First-principles data

## monoclinic As3Ga3InSb (Cm, no. 8), +4.5% axial strain in the [001] direction
PBE+D3 results
volume: 26.8 Å3/atom

## GaSb
PBE+D3 results
remark: without LO-TO splitting
maximum zone-center phonon frequency (no LO-TO splitting): 216 1/cm
measured: highest zone-centre phonon = 226 cm⁻¹ (by Raman scattering, on a bulk sample)

## ZrTiN2 (P4/mmm)
DFT-LDA results
average DOS within approximately ±0.2 eV of the Fermi level: 0.427 states/eV per atom
Fermi velocity averaged over the Fermi surface: 7.105 10⁵ m/s

## ScInN2 (P4/mmm), -0.5% uniaxial strain along [110]
LAK results
me*: 0.15 m₀

## orthorhombic O6Pb2SnZr (Pmm2, no. 25), biaxially strained by +1% in the (001) plane, cell otherwise fixed
optB88-vdW results
remark: doubtful
harmonic average of the effective mass of holes over crystal directions: 0.727 m₀

## rhombohedral N5Nb2TiZr2 (R-3m, no. 166), keeping the Hf2Zr2TiN5 lattice
rev-vdW-DF2 results
remark: doubtful: the k-mesh, or the interpolation on it, may be too coarse
average DOS within approximately ±0.2 eV of the Fermi level: 0.389 states/eV per atom

## orthorhombic GeNiPdSi (Pmn2_1, no. 31), under biaxial strain of -0.8% in the (001) plane
GGA-PBEsol results
cell length a: 3.419 Å
cell parameter along the b axis: 5.413 Å
length of lattice vector c: 5.965 Å
mass density: 7.999 g cm⁻³
mean nearest-neighbor separation: 2.359 Å
shortest bond length from Ge to its first coordination sphere: 2.397 Å

## CoPdSi2 (Pmc21)
PET-OMat-S (machine-learned potential) results
Voigt–Reuss–Hill shear modulus: 79.69 GPa
VRH Young's modulus: 206.2 GPa
isotropic Poisson ratio (VRH): 0.293
vL (polycrystal): 6.275 km/s
polycrystalline transverse sound velocity: 3.393 km/s
θD from elastic constants: 476.0 K